First-principles data

Q: What does MACE-MPA-0 (machine-learned potential) give for an antimony-on-tellurium substitution (site 4 of 4) in Mo4SSe3Te4 (P3m1, trigonal) (1 out of 12) (remark: doubtful: it includes the strain energy of another functional's geometry)?
A: The substitutional energy is 0.9 eV.

Q: What does mBJ give for a neutral O vacancy (next to 1 Ge, 1 Si and 1 Sn) in SnGe2SiO8 (P2) (24-atom cell)?
A: The calculated width of the largest electronic gap close to EF is 3.035 eV and the calculated energy of the lowest unoccupied state relative to the highest occupied state is 3.035 eV.

Q: What does SevenNet-0 (machine-learned potential) give for a phosphorus-on-arsenic substitution in CuAu-ordered GaAlAs2 (P-4m2, tetragonal) (1 out of 16)?
A: The substitutional energy is -0.2 eV.

Q: What does DFT (r2SCAN) give for a neutral vacancy on the aluminum sublattice (site 2 of 2) in In3GaAl2As6 (P3m1, trigonal) (supercell of 36 atoms)?
A: The mean radial shift ⟨Δr⟩ of the defect's first neighbours (negative if inward) is -0.569 Å and the maximum atomic displacement in the host lattice is 2.135 Å.

Task: estimate the DFT (PBE) result for KBiF6 (Ia-3, cubic).
Answer: lattice parameter a 10.64 Å
When it is measured, a = 10.34 Å (diffraction).

Q: What does DFT (PBEsol) give for a neutral vacancy on the cadmium sublattice in Al2Cd (I4/mmm, tetragonal) (supercell of 27 atoms)?
A: The D(E) averaged from about 0.4 eV below to about 0.4 eV above EF is 0.428 states/eV per atom.

Task: estimate the DFT (LDA) result for Ta4BC (I422, tetragonal).
Answer: D(E) averaged from about 0.4 eV below to about 0.4 eV above EF 0.439 states/eV per atom

Q: What does DFT (LDA) give for the (010) surface of Nb2AsP (Imm2, orthorhombic) (t_film = 5.1 Å)?
A: The WF is 4.6 eV.

Q: What does DFT (PBE) give for MgZnSnSiO6 (R3, rhombohedral)?
A: The vt (polycrystal) is 3.414 km s⁻¹ and the elastic Debye temperature θD is 514.0 K.

Task: estimate the DFT (PBEsol) result for HfNb2CN2 (Immm, orthorhombic).
Answer: E_form -1.3 eV atom⁻¹

Q: What does DFT (r2SCAN) give for a sheet of MoSSe (P-3m1, trigonal) (1L) (remark: doubtful: it includes the strain energy of another functional's geometry)?
A: The E_form is -0.9 eV atom⁻¹.

Q: What does DFT (PBEsol) give for W2Ag (Fmmm, orthorhombic)?
A: The D(E) averaged from about 0.2 eV below to about 0.2 eV above EF is 0.684 states/eV per atom and the Fermi-surface average of vF is 5.188 10⁵ m/s.

Task: estimate the SevenNet-l3i5 (machine-learned potential) result for SbVSe4 (Imma, orthorhombic).
Answer: K0 31 GPa

Task: estimate the DFT (LDA) result for the (11-20) surface of NaBiS2 (R-3m) (4.0 Å film).
Answer: electron affinity (EA) 2.8 eV

Task: estimate the MACE-MPA-0 (machine-learned potential) result for an arsenic-on-silicon substitution (next to 1 Co, 3 Si and 3 V) in VCo2Si6 (P-3m1, trigonal) (1 out of 24).
Answer: substitutional energy 0.0 eV

Task: estimate the LAK result for the (010) surface of demicheleite-(I) (BiSI) (Pnma, orthorhombic) (t_film = 8.4 Å).
Answer: ionization potential 6.3 eV
Experimentally, BiSI (Pnma) has an ionisation energy of 6.1 eV (approximate; BiOI contamination observed on sample surface).